DFT-r2SCAN predicts that rhombohedral NaLuO2 (No. 166) has a r2SCAN-calculated ε_inf of 3.42.

DFT-r2SCAN gives Ta2WMo2O14 (R-3m) a r2SCAN-calculated ε_inf of 4.71.

DFT-r2SCAN gives monoclinic BaAl2As2 (No. 14) a r2SCAN-calculated ε_inf of 9.95.

DFT-r2SCAN gives orthorhombic GeSi2C3 (No. 36) a r2SCAN-calculated ε_inf of 6.96.

DFT-r2SCAN predicts that GeNF (P-3m1) has a r2SCAN-calculated ε_inf of 3.40.

DFT-r2SCAN predicts that cubic TlY3F10 (No. 225) has a r2SCAN-calculated ε_inf of 2.64.

DFT-r2SCAN gives SnGeSi2 (I-42d) a r2SCAN-calculated ε_inf of 14.19.

DFT-r2SCAN predicts that monoclinic AgCuMgSiTe4 (No. 7) has a r2SCAN-calculated ε_inf of 8.34.

DFT-r2SCAN predicts that monoclinic Li3Ca2PN4 (No. 4) has a r2SCAN-calculated ε_inf of 4.55.

DFT-r2SCAN gives orthorhombic SrZnO2 (No. 62) a r2SCAN-calculated ε_inf of 3.88.

Experimentally, Cu2O (Pn-3m) has an electronic permittivity of 6.46. DFT-r2SCAN predicts that Cu2O (Pn-3m) has a r2SCAN-calculated ε_inf of 8.31.

DFT-r2SCAN gives ScAlO3 (R-3) a r2SCAN-calculated ε_inf of 3.84.

DFT-r2SCAN predicts that rhombohedral Al17P18H3 (No. 160) has a r2SCAN-calculated ε_inf of 7.17.

DFT-r2SCAN predicts that rhombohedral ErCuO2 (No. 166) has a r2SCAN-calculated ε_inf of 4.66.

DFT-r2SCAN gives monoclinic LiGaWTeO8 (No. 3) a r2SCAN-calculated ε_inf of 4.20.

DFT-r2SCAN predicts that monoclinic LiBeAl3Si33C36 (No. 8) has a r2SCAN-calculated ε_inf of 6.68.

In experiments on GeS (Pnma), the electronic permittivity is 14.8 (along c). DFT-r2SCAN gives monoclinic GeS (No. 11) a r2SCAN-calculated ε_inf of 11.90.

DFT-r2SCAN predicts that monoclinic Pb3CdS4 (No. 12) has a r2SCAN-calculated ε_inf of 12.04.

As measured, Se (P3121) has an electronic permittivity of 8 (in the basal plane, 298 K, crystalline). DFT-r2SCAN predicts that trigonal Se (P3121) has a r2SCAN-calculated ε_inf of 10.53.

DFT-r2SCAN predicts that BaTa2O6 (P63/mcm) has a r2SCAN-calculated ε_inf of 3.70.

DFT-r2SCAN predicts that scheelite-type RbReO4 has a r2SCAN-calculated ε_inf of 2.57.

DFT-r2SCAN gives orthorhombic Be3TeSe2 (No. 44) a r2SCAN-calculated ε_inf of 6.09.

DFT-r2SCAN predicts that Zn9O8F2 (P-4m2) has a r2SCAN-calculated ε_inf of 4.08.

DFT-r2SCAN predicts that monoclinic LiBaSrMg2AlN4 (No. 11) has a r2SCAN-calculated ε_inf of 5.57.

DFT-r2SCAN predicts that trigonal GeSi35C36 (No. 156) has a r2SCAN-calculated ε_inf of 6.65.

DFT-r2SCAN predicts that orthorhombic ZnBeAlPN4 (No. 33) has a r2SCAN-calculated ε_inf of 4.54.

DFT-r2SCAN gives orthorhombic Zr6O11 (No. 25) a r2SCAN-calculated ε_inf of 6.63.

DFT-r2SCAN gives Pr2Ge2O7 (Fd-3m) a r2SCAN-calculated ε_inf of 4.41.

DFT-r2SCAN predicts that monoclinic Zn3TeO4F4 (No. 10) has a r2SCAN-calculated ε_inf of 3.32.

DFT-r2SCAN predicts that MgZnS2 (Pna21) has a r2SCAN-calculated ε_inf of 4.49.

DFT-r2SCAN gives Cu2Cd2Zn5GeS10 (C2) a r2SCAN-calculated ε_inf of 6.45.

DFT-r2SCAN predicts that kesterite Ag2ZnSiS4 has a r2SCAN-calculated ε_inf of 5.88.